Simulation summary

Compound	Symmetry	Case	expt.	Functional	Atomic volume [Å³ per atom]
In3P2As	No. 44	-	-	PET-OMAD-S+D3(BJ) (machine-learned potential)	25.5
Nb6CN2	P312	-	-	MACE-MPA-0 (machine-learned potential)	13.9
TaCo6Ge6	No. 191	-	-	PBE	13.0
EuCa2InN3	No. 63	-	-	PBE+U	18.0
Mo2Pt	No. 155	-	-	PBEsol	15.0
Sc2InGaAl2N6	No. 5	P = 16 GPa	-	PBEsol	9.6
Pd2Ni6Ge7Si	No. 6	(001) in-plane biaxial strain of +0.5%	-	PBEsol	13.7
RuFeS4	No. 10	(010) in-plane biaxial strain of +0.5%	-	SevenNet-l3i5 (machine-learned potential)	14.5
HgZnSTe	No. 160	P = 2 GPa	-	PBE+D3(BJ)	26.0
lanthanum aluminate	No. 74	-	LaAlO3 (Pm-3m): volume 11.11 Å³/atom (diffraction)	r2SCAN+D4	10.8
Gd9W4Sb	No. 194	-	-	PBE+U	27.3
YInAl2N4	No. 8	-	-	r2SCAN	11.3
Ba3Zr2O7	No. 139	-	-	rigid-ion Morse (force field)	16.1
Cd3Se2Te	P3m1	P3m1 order with 17% unlike pairs	-	PBEsol	30.2
HfAlC2	No. 123	-	-	PBEsol	11.3
Pt3Cu	No. 47	P = 7.5 GPa	-	PET-MAD-S 1.6 (machine-learned potential)	14.1
VPtNi	Imm2	-2% uniaxial strain along [100]	-	PBE	13.1
In3NAsSb	No. 156	(0001) in-plane biaxial strain of +0.8%	-	r2SCAN	26.1
forsterite (magnesium orthosilicate)	-	P = 3 GPa	Mg2SiO4 (Pnma) at ambient pressure: volume 10.31 Å³/atom (77 K, diffraction)	PET-OMat-S (machine-learned potential)	10.4
silver(II) fluoride	No. 225	-	AgF2 (Pbca): volume 13.59 Å³/atom (diffraction)	PBE+D3(BJ)	13.2
LaPt2Si	No. 166	-	-	SevenNet-0 (machine-learned potential)	20.8
indium vanadate	No. 88	-	InVO4 (Cmcm): volume 13.53 Å³/atom (diffraction)	PBEsol	10.9
WMo3S5Se3	No. 8	(100) in-plane biaxial strain of +1.6%	-	PBE+D3(BJ)	18.7
Sn3Si4Ge7	R3m	-	-	PET-MAD-S 1.6 (machine-learned potential)	24.5
NbNO	I41md	-	NbNO (P21/c): volume 10.65 Å³/atom (diffraction)	PBE	13.4
ErNbC2	No. 166	-	-	PBEsol	12.4
Pb2TiNbO6	No. 123	-	-	r2SCAN	12.8
AlBSb2	R3m	-	-	r2SCAN+D3(BJ)	23.5
InGaPAs	No. 156	-	-	PBEsol	24.0
SnSiS2F2	No. 31	-	-	LDA	19.2
tetragonal BaNi2As2	No. 139	uniaxial [001] strain of +1%	-	MACE-MPA-0 (machine-learned potential)	20.3
18H-silicon carbide	No. 156	-	SiC (24-layer polytype, R3m): volume 10.37 Å³/atom (diffraction)	PET-OMat-S+D3(BJ) (machine-learned potential)	10.3